Benchmark for CsAsSe2 (Pbca)

### Volume
| source | value | notes |
|---|---|---|
| r2SCAN+rVV10 | 33.94 Å³/atom | calculated |
| measured | 34.04 Å³/atom | diffraction |